Computed values

rhombohedral C₃Hf₂Mo₂ in R3m; MACE-MPA-0 (machine-learned potential); bulk elastic modulus 248 GPa
monoclinic CdCu₂S₂Se₂Sn in C2; hybrid DFT (HSE06); calculated density 5.204 g/cm3; mean nearest-neighbour distance 2.401 Å; unit-cell parameter a 8.120 Å; lattice constant b 11.23 Å; lattice constant c 8.124 Å; lattice angle β of the conventional cell 90.06 deg
rhombohedral Co₃IrNbTa in R3m; MACE-MPA-0 (machine-learned potential); bulk elastic modulus 272 GPa
orthorhombic Cr₆FePt₅ in Immm, in the Cr₆FeCo₅ lattice; SCAN+rVV10 (remark: doubtful: a control may not isolate what it is meant to, or may not be quite as described); net magnetic moment μ 0.36 μB/atom
Ni2AgSn in Amm2; DFT-PBEsol; electronic density of states near the Fermi level (within about 0.2 eV) 0.652 states/eV per atom
tetragonal Ge₂LaNiRu in I-4m2; MACE-MPA-0 (machine-learned potential); bulk elastic modulus 88 GPa
rhombohedral GeLi₅ in R32; MACE-MPA-0 (machine-learned potential) (remark: doubtful: the cell is unstable against strain in DFT); Hill shear modulus 8.82 GPa; E_VRH 23.70 GPa; single-crystal elastic constant C11 35.37 GPa; single-crystal elastic constant C12 28.60 GPa; single-crystal elastic constant C13 9.15 GPa; single-crystal elastic constant C33 63.90 GPa
rhombohedral HoNaO₂ in R-3m; r2SCAN0; calculated VBM–CBM gap 6.60 eV
tetragonal AlCa₂Cu₃Ge₄ in P-4m2; DFT (r2SCAN); electronic density of states near the Fermi level (within about 0.2 eV) 0.247 states/eV per atom
Cu3P2 in P42/nmc; MACE-MPA-0 (machine-learned potential); Hill shear modulus 33.57 GPa; E_VRH 89.14 GPa; single-crystal elastic constant C11 136.0 GPa; single-crystal elastic constant C12 58.18 GPa; single-crystal elastic constant C13 67.62 GPa; single-crystal elastic constant C33 117.0 GPa
monoclinic Co₆FeHf₂ in C2/m, +2% (010) biaxial strain; PBEsol+DMFT; maximum long-time d-shell magnetic moment in the paramagnetic phase 1.244 μB; largest instantaneous d-electron local moment 2.066 μB; quasiparticle mass enhancement 2.011
rhombohedral CaO₈Rb₂Se₂ in R-3m; hybrid DFT (HSE06); bulk elastic modulus 39 GPa
La4SeS3O4 in Cm, at 6 GPa; PBEsol+D3; conduction-band effective mass 0.50 m₀
tetragonal MoSi₂ in P4/mmm; HSEsol; calculated VBM–CBM gap 0.00 eV
tetragonal GeMg₄O₅ in I4/mmm, P = 10 GPa; MACE-MPA-0 (machine-learned potential); volume 10.1 A^3/atom
orthorhombic NiO₃Se in Pnma, -3% (001) biaxial strain; hybrid DFT (HSE06) (remark: not the ground state); hole conductivity effective mass (directional harmonic mean) 2.578 m₀; largest single-site spin moment (m_max) 1.760 μB; strain energy 11.71 meV/atom; direction-averaged in-plane stress σ_ip (positive for tension) -5.931 GPa; vs measured: unstrained NiO3Se (Pnma): ordered moment 2.11 μB (for Ni, 2.3 K, neutron powder diffraction)